Computed values

When SnHfO₄ (No. 11) is calculated with DFT (PBE), the volume per atom is 11.9 Å3/atom.

When spinel Fe₂GeO₄ is calculated with DFT (PBEsol), the volume per atom is 10.4 Å3/atom. When it is measured, the volume is 10.63 Å³/atom (diffraction).

When K₃Rb₂Cl₅ (No. 12) (+1.2% biaxial strain in the (010) plane) is calculated with SevenNet-0 (machine-learned potential), the volume per atom is 30.2 Å3/atom.

We ran PET-MAD-S 1.6 (machine-learned potential) on Ru₄LaP₁₂ (No. 204) (-1% biaxial strain in the (001) plane) and found that its volume per atom is 15.3 Å3/atom.

We ran PET-OMat-S (machine-learned potential) on SnCu₄N₄ (No. 215) and found that its volume per atom is 12.1 Å3/atom.

When TiPbN₂ (No. 166) (at 15 GPa) is calculated with PET-OMAD-S (machine-learned potential), the volume per atom is 11.8 Å3/atom.

We ran PET-OMat-S (machine-learned potential) on ZnMgSe₂ (No. 166) (+2% uniaxial strain along [0001]) and found that its volume per atom is 20.4 Å3/atom.

When hcp Ta (No. 194) is calculated with PET-OMat-S (machine-learned potential), the volume per atom is 18.8 Å3/atom. Measurements on Ta (P-421m) find a volume of 18.44 Å³/atom (295 K, diffraction).

We ran MACE-MPA-0 (machine-learned potential) on In2AlGaNAs3 (R3m) and found that its volume per atom is 22.9 Å3/atom.

When α-quartz SiO₂ (+1% biaxial strain in the (0001) plane) is calculated with DFT-LDA, the volume per atom is 12.5 Å3/atom. Experiment gives unstrained SiO2 (P3121) a volume of 12.58 Å³/atom (diffraction).

When Al₂LuYO₆ (No. 121) is calculated with DFT (PBEsol), the volume per atom is 9.9 Å3/atom.

We ran rigid-ion Morse (force field) on ScAlO3 (R32) (+0.75% biaxial strain in the (11-20) plane) and found that its volume per atom is 10.2 Å3/atom. As measured, unstrained ScAlO3 (Pnma) has a volume of 9.30 Å³/atom (293 K, diffraction).

We ran r2SCAN meta-GGA on Sn₈AuPd (No. 21) and found that its volume per atom is 24.8 Å3/atom.

When SnPd₂Ge (No. 31) (-3% uniaxial strain along [100]) is calculated with PET-OMat-S (machine-learned potential), the volume per atom is 18.1 Å3/atom.

We ran DFT (PBEsol) on V₅TaCN₅ (No. 156) and found that its volume per atom is 8.9 Å3/atom.

When Pt₂Si (No. 194) (at 6 GPa) is calculated with r2SCAN meta-GGA, the volume per atom is 14.5 Å3/atom. As measured, Pt2Si (I4/mmm) at ambient pressure has a volume of 15.49 Å³/atom (diffraction).